Calculated properties

DFT (r2SCAN) run on Ca₃RuInP₄ [Pmn2₁] finished: magnetization M = 0.00 Bohr magnetons per atom
r2SCAN+U run on perovskite MnVO₃ [Pnma] finished: formation energy = -2.29 eV per atom
DFT (r2SCAN) run on corundum-type titanium sesquioxide finished: D_calc = 4.63 g/cm^3, decomposition energy ΔEd (compound minus competing phases) = -21 meV/atom, E_coh = 6.74 eV per atom [observed: density 4468 kg/m³, cohesive energy 6.7 eV per atom (heat of atomization of crystalline solid)]
r2SCAN+U run on NiMn₂TeO₆ [R3] finished: magnetization M = 0.20 Bohr magnetons per atom
r2SCAN+rVV10 run on MoGe₂P₆ [P1̄] finished: volume per atom = 17.6 Å³/atom
r2SCAN+rVV10 run on La₂ZnNiS₅ [Pnma] finished: theoretical lowest direct bandgap = 0.52 eV
r2SCAN+rVV10 run on Hf₂Si₃Bi₂ [Pmm2] finished: magnetization M = 0.00 Bohr magnetons per atom
DFT (r2SCAN) run on ZrMnB₄ [P6/mmm] finished: maximum local magnetic moment = 2.90 μ_B, net magnetization = 0.00 T, magnitude of the spin polarisation of the Fermi-level density of states = 0.00 %, energy of the lowest non-ferromagnetic order relative to the ferromagnetic state = -18.5 meV per magnetic atom
r2SCAN+rVV10 run on Zr₂SnS₆ [P3m1] finished: formation energy = -1.37 eV per atom
r2SCAN+U run on FeOsO₄ [I4₁md] finished: maximum local magnetic moment = 3.90 μ_B, net magnetization = 0.00 T, energy of the lowest non-ferromagnetic order relative to the ferromagnetic state = -84 meV per magnetic atom
DFT (r2SCAN) run on Cs₃Au₃Bi₂ [R3̄m] finished: volume per atom = 38.7 Å³/atom
r2SCAN+rVV10 run on InSb (indium(III) antimonide) [Pmma] finished: formation energy = 0.04 eV per atom [observed: InSb (F-43m): formation enthalpy -30.5 kJ/mol, or -0.158 eV/atom]
hybrid DFT (HSE06) run on CaZnOTe [P6₃mc] finished: theoretical VBM–CBM gap = 2.53 eV
r2SCAN+U run on Al₂VO₄ [P2₁/m] finished: B0 = 214 GPa
r2SCAN+U run on Fe3V2O8 [P-1] finished: maximum local magnetic moment = 3.96 μ_B, net magnetization = 0.26 T
DFT (r2SCAN) run on NbW₂Mn₄B₄ [I4/mmm] finished: magnetization M = 0.70 Bohr magnetons per atom